{"formula": "NiPt", "sg": "No. 51", "xc": "r2SCAN", "net magnetization [μB per atom]": 0.68, "lab value": "Ni0.5Pt0.5 (alloy, Fm-3m): saturation moment per atom 0.22 μB (average moment per atom)"}
{"formula": "Y4InC2S", "sg": "No. 187", "xc": "r2SCAN", "minimum Y–C interatomic distance [Å]": 2.50, "minimum Y–S interatomic distance [Å]": 2.84, "minimum Y–In interatomic distance [Å]": 3.44}
{"formula": "LiCrAsO", "sg": "No. 51", "xc": "r2SCAN", "L*": 63, "a* (CIELAB colour)": 0.00, "CIELAB yellow-blue coordinate b*": -3, "CIE 1976 a,b chroma": 3}
{"formula": "Cs2LiIrF6", "sg": "No. 225", "xc": "r2SCAN", "electron band mass [m_0]": 2.70}
{"formula": "Rb2Ni3F8", "sg": "No. 12", "xc": "r²SCAN+U", "number of electrons in occupied 4p states per Rb atom": 6.0, "occupied Rb 4p band centre relative to the VBM [eV]": -8.17, "number of electrons in occupied 3d states per Ni atom": 8.1, "occupied Ni 3d band centre relative to the VBM [eV]": -1.77, "number of electrons in occupied 2p states per F atom": 5.8, "occupied F 2p band centre relative to the VBM [eV]": -2.88}
{"formula": "Y3AsTe2", "sg": "No. 164", "xc": "r²SCAN+rVV10", "reflectance at 450 nm [%]": 24, "reflectance at 550 nm [%]": 19, "reflectance at 633 nm [%]": 13, "reflectance at 650 nm [%]": 11}
{"formula": "V3RuIr2", "sg": "No. 123", "xc": "r2SCAN", "Re εr at 633 nm wavelength": 7.7, "ε″(633 nm)": 39}
{"formula": "C12H21NO2", "sg": "No. 2", "xc": "r²SCAN+rVV10 shifted to the HSE06 gap", "direct-transition absorption onset at α = 1 × 10⁴ cm⁻¹ [eV]": 4.80, "calculated optical absorption onset relative to Eg [eV]": 0.55, "direct-transition absorption onset at α = 10 × 10⁴ cm⁻¹ [eV]": 5.01, "direct absorption coefficient at 589 nm [per μm]": 0.00, "photovoltaic efficiency limit of a 0.5 μm film from direct optical transitions [%]": 0.0}
{"formula": "yttrium vanadate", "sg": "No. 63", "xc": "r2SCAN", "electron band mass [m_0]": 1.50}
{"formula": "Ca2Mg2Zn", "sg": "No. 36", "xc": "r2SCAN", "Bader partial charge averaged over Ca sites [e]": 1.22, "Bader partial charge averaged over Mg sites [e]": 0.17, "Bader partial charge averaged over Zn sites [e]": -2.77}
{"formula": "Cs2Cu2Sb2Se5", "sg": "P-1", "xc": "r²SCAN+rVV10", "C44 [GPa]": 11.3, "C55 [GPa]": 10.3, "C66 [GPa]": 7.8, "C14 [GPa]": -2.4, "C15 [GPa]": -0.8, "C16 [GPa]": -4.3}
{"formula": "YCoRu", "sg": "No. 74", "xc": "r2SCAN", "imaginary part of the interband dielectric function at 0.5 eV": 56, "imaginary part of the interband dielectric function at 0.75 eV": 56, "imaginary part of the interband dielectric function at 1 eV": 47, "imaginary part of the interband dielectric function at 1.25 eV": 43, "imaginary part of the interband dielectric function at 1.5 eV": 37, "imaginary part of the interband dielectric function at 2 eV": 28}